Crystal; Symmetry; Case; Theory; Remark; Computed band gap [eV]; experiment
InGa5Te5Se; -; 2D sheet, biaxial in-plane strain ε = +1.5%; HSE06@PBE; -; 1.8; -
InGa3Tl2P6; P-4m2, no. 115; -; PBE0@PBE; -; 1.8; -
In2SeS; P-6m2, no. 187; -; DFT (LDA); -; 0.2; -
LiI; Fm-3m; at 1 GPa; DFT-HSE06; -; 5.2; LiI (NaCl structure, Fm-3m) at ambient pressure: band gap 6.1 eV
Y3TiO6; P-62m; +2% biaxial strain in the (0001) plane; WC; -; 0.0; -
Li3NbS4; P-43m; -; DFT-PBEsol; -; 2.8; -
BeO; P42/mnm; -; DFT-PBEsol; -; 7.1; BeO (P63mc): band gap 10.5 eV (300 K, average over anisotropy)
Sb2SSe2; P3m1, no. 156; pressurized to 3 GPa; DFT-HSE06; -; 0.4; Sb2SSe2 (alloy, Pnma): band gap 1.25 eV (nanostructure, optical absorption)
scandium phosphate; P3121, no. 152; pressurized to 15 GPa; DFT-HSE06; -; 5.4; ScPO4 (I41/amd) at ambient pressure: optical gap 7.0 eV (single crystal, excitonic)
diamond cubic silicon; Fd-3m, no. 227; -; LDA+SOC; -; 0.5; band gap 1.11 eV (cubic)
FeCoMnNi; Pmmm; -1% uniaxial strain along [100]; DFT (LDA); -; 0.0; -
MgCd4S3Se2; Cm, no. 8; using the MgPb4S3Se2 cell parameters; DFT (LDA); -; 0.7; -
HfNb4N5; I4/mmm; -; DFT-r2SCAN; -; 0.0; -
Al4P3As; P-4m2, no. 115; (001) plane strained biaxially by +2.25%; GW (G0W0 from PBEsol); -; 1.9; -
CuMn4FeS8; F-43m, no. 216; -; DFT (LDA); -; 0.0; -
KNaH2Te2; Pm, no. 6; uniaxial strain ∥ [010]: +1.2%; GW (G0W0 from PBE); -; 3.7; -
Ba2ZrTiO6; P4mm, no. 99; -; DFT-PBE; -; 2.4; Ba2ZrTiO6 (alloy, Pm-3m): band gap 3.3 eV (diffuse reflectance)
Ba2SrHf3O9; P4/mmm, no. 123; using the Ba2CaHf3O9 cell parameters; PBE0@PBE; -; 6.1; -
Al3BN4; Cmc21; -; r2SCAN0; -; 6.1; -
PtAg3CuAl3; P4mm, no. 99; -; PBE+SOC; -; 0.0; -
LiMgF3; Cmcm, no. 63; -; HSE06@PBE; -; 9.3; -
AlB3N4; C2/m; -; DFT-r2SCAN; -; 3.2; -
Al3InP4; Amm2, no. 38; uniaxial ε_[100] = +2.25%, ε⊥ = 0; AM05; -; 1.5; -
Ba2OSe; P3m1, no. 156; using the Ba2OTe cell parameters; DFT-r2SCAN; -; 2.0; -
AlBN2; P3m1; -1.5% biaxial strain in the (0001) plane; GW (G0W0 from PBEsol); -; 5.4; -
Ga2AlSb3; P3m1, no. 156; -; PBE0@PBE; -; 1.5; -
tr3-calcium disilicide; -; +2.4% (0001) biaxial strain, out-of-plane dimension fixed; DFT-PBE; -; 0.0; unstrained CaSi2 (3-layer polytype, R-3m): band gap 0 eV (metallic, no gap)
GaAlAs2; Pmc21, no. 26; -; GLLB-SC; -; 1.9; -
Ta3NbO10; Pmm2, no. 25; -; HSE06@PBE; -; 3.7; -
Pb6SSe5; C2/m, no. 12; pressurized to 1 GPa; PBE+SOC; doubtful: the gap is so narrow that the bands may be crossed or inverted; 0.0; -
W2Se3Te; P3m1, no. 156; -; GW (G0W0 from LDA); doubtful; 1.0; -
Li2SnMoO6; R-3, no. 148; -4.5% (0001) biaxial strain, out-of-plane dimension fixed; DFT-HSE06; -; 4.0; -